- tetragonal AgO₆ScTi₂ (space group I4̄2m): optB88-vdW (remark: doubtful) electron effective mass 1.47 electron masses
- orthorhombic GeO₂Pb (space group Cmc2₁): rev-vdW-DF2 electron effective mass 0.36 electron masses
- ZnFeO2 (space group P4/mmm): PBEsol magnetic moment 0.77 μB per atom
- tetragonal Co₅Fe₉Ni₂ (space group P4/mmm), -1.2% uniaxial strain along [100]: PBEsol magnetic moment 2.14 μB per atom
- monoclinic Ge₈SSe₇ (space group Pm): LAK (remark: doubtful: it includes the strain energy of another functional's geometry) formation energy -0.12 eV per atom
- orthorhombic Cd₂S₃Sn₂Te (space group Pmmm): PET-OMat-S (machine-learned potential) formation energy -0.37 eV per atom
- rock-salt SiC (space group Fm-3m): PBE volume 8.4 Å³ per atom; vs measured: SiC (27-layer polytype, R3m): volume 10.34 Å³/atom (diffraction)
- orthorhombic Ge₂O₈SiSn (space group Cmmm): SevenNet-0 (machine-learned potential) lowest optical phonon at the zone centre (negative if imaginary) 154.1 cm⁻¹
- tetragonal GaGeInTe₄ (space group I4̄m2): MACE-MPA-0 (machine-learned potential) formation energy -0.10 eV per atom
- tetragonal Fe₂NiRu (space group P4/mmm): PBE density of states within about 0.2 eV of the Fermi level 1.197 states/eV per atom, mean Fermi velocity 2.298 10⁵ m/s, spin polarisation near the Fermi level -11.24 %, largest spin moment on one atom 2.282 μB
- hexagonal Mg₂Ni, -2% uniaxial strain along [0001]: PET-OMat-S (machine-learned potential) volume 16.8 Å³ per atom; vs measured: unstrained Mg2Ni (P6222): volume 17.17 Å³/atom (diffraction)
- orthorhombic CaNb₂O₆Pb (space group Amm2), -1.5% uniaxial strain along [100]: PBEsol mean transverse strain 0.482 %
- delafossite AgInO2 (space group R-3m), +1% biaxial strain in the (0001) plane: HSE06@PBE theoretical smallest direct gap 2.543 eV; vs measured: unstrained AgInO2 (3-layer polytype, R-3m): smallest direct gap 3.0 eV (powder, diffuse reflectance)
- monoclinic Ca₂O₄Sn (space group P2₁/c): r2SCAN formation energy -2.55 eV per atom
- VS2, sheet: r2SCAN lowest optical phonon at the zone centre (negative if imaginary) 213.6 cm⁻¹
- orthorhombic C₂VW (space group Pmm2), on the lattice of TaWC2: PBEsol density of states within about 0.2 eV of the Fermi level 0.844 states/eV per atom, mean Fermi velocity 2.654 10⁵ m/s
- monoclinic As₂CsMnTe₇ (space group C2): PBE mean distance from the Mn site to its 6 nearest neighbours 2.674 Å
- orthorhombic CS₂Ta₃ (space group Amm2): r²SCAN+rVV10 (remark: doubtful: it includes the strain energy of another functional's geometry) formation energy -0.50 eV per atom
- SiGe (space group Cm), +1.6% biaxial strain in the (001) plane, other dimensions held: HSE06@PBE theoretical smallest direct gap 1.046 eV
- trigonal AlGaN₂ (space group P3m1), -1.5% uniaxial strain along [1-100]: MACE-MPA-0 (machine-learned potential) energy relative to the unstrained cell 2.176 meV/atom, uniaxial stress, positive in tension -4.144 GPa
- trigonal BiS₂ (space group P3̄m1): PET-OMat-S (machine-learned potential) (remark: doubtful: it includes the strain energy of another functional's geometry) energy relative to the C2/m structure 252.2 meV/atom
- HfTaGeO6 (space group Imm2), at 5 GPa: PBEsol volume 10.0 Å³ per atom
- rhombohedral AsEuISr (space group R3m), +6.75% shear strain between [1-100] and [0001]: WC largest spin moment on one atom 6.789 μB
- B2 CoTi, -1.5% uniaxial strain along [111]: AM05 (remark: doubtful) density of states within about 0.2 eV of the Fermi level 1.346 states/eV per atom, mean Fermi velocity 3.274 10⁵ m/s, energy relative to the unstrained cell 1.579 meV/atom, uniaxial stress, positive in tension -2.730 GPa